DFT results

Q: What does rSCAN give for orthorhombic ordered AlP0.25As0.75 in Pmm2 (uniaxially strained by -4.5% along [001])?
A: The theoretical smallest valence-to-conduction band gap at the same k-point is 1.392 eV.

Q: What does r2SCANh give for hexagonal sodium calcium lutetium hydride (NaCaLuH6) in P-6 (ε_biax = -1% in the (0001) plane)?
A: The theoretical smallest valence-to-conduction band gap at the same k-point is 4.803 eV.

Task: estimate the PBEsol+D3 result for tetragonal ordered Mg0.5Zn0.5O in P4/mmm.
Answer: theoretical smallest valence-to-conduction band gap at the same k-point 3.014 eV
When Mg0.5Zn0.5O (alloy, P63mc) is measured, the band gap is 4.5 eV (film).

Task: estimate the HISS result for monoclinic magnesium lead tin telluride (MgPb3Sn2Te6) in C2/m.
Answer: theoretical smallest valence-to-conduction band gap at the same k-point 1.015 eV

Task: estimate the HSE06 result for cubic LiYAuTl intermetallic in F-43m (remark: doubtful: the gap is so narrow that the bands may be crossed or inverted).
Answer: theoretical smallest valence-to-conduction band gap at the same k-point 1.245 eV

Q: What does r2SCANh give for orthorhombic ordered Cd0.5Hg0.5Se0.5Te0.5 in I212121?
A: The theoretical smallest valence-to-conduction band gap at the same k-point is 0.598 eV.

Q: What does HSE06 give for rhombohedral ordered K0.5Na0.5NbO3 in R3m?
A: The theoretical smallest valence-to-conduction band gap at the same k-point is 3.711 eV.

Q: What does DD-RSH-CAM give for tetragonal Pb3GeO4 in I4mm?
A: The theoretical smallest valence-to-conduction band gap at the same k-point is 3.159 eV.

Task: estimate the TASK result for BaCu2GeS4 in P3121 (-0.8% biaxial strain in the (0001) plane).
Answer: theoretical smallest valence-to-conduction band gap at the same k-point 2.002 eV
As measured, unstrained BaCu2GeS4 (P3121) has a band gap of 2.49 eV (UV-vis diffuse reflectance).

Q: What does HISS give for rhombohedral ordered Mg0.25Cd0.75S in R3m (ε_biax = -3% in the (10-10) plane)?
A: The theoretical smallest valence-to-conduction band gap at the same k-point is 2.918 eV, the strain-induced change in total energy is 12.47 meV per atom and the average in-plane stress (σ_xx + σ_yy)/2 (tensile > 0) is -2.709 GPa.

Task: estimate the HSE06 result for cubic CuBC4N4 in P-43m.
Answer: theoretical smallest valence-to-conduction band gap at the same k-point 4.951 eV

Task: estimate the BEEF-vdW result for triclinic BaAg2HfSe3S in P1.
Answer: theoretical smallest valence-to-conduction band gap at the same k-point 1.500 eV

Q: What does PBEsol give for monoclinic silver lead aluminum telluride (AgPbAlTe3) in Cm (in the unit cell of AgCdAlTe3)?
A: The theoretical smallest valence-to-conduction band gap at the same k-point is 0.828 eV.

Task: estimate the LDA result for tetragonal BaYSe2F in P4/mmm.
Answer: theoretical smallest valence-to-conduction band gap at the same k-point 1.650 eV

Task: estimate the HSE06 result for BaCdOPo in P63mc.
Answer: theoretical smallest valence-to-conduction band gap at the same k-point 1.510 eV

Q: What does HSE06 give for tetragonal ordered Mg0.5Zn0.25Cd0.25Te in I-4?
A: The theoretical smallest valence-to-conduction band gap at the same k-point is 2.535 eV.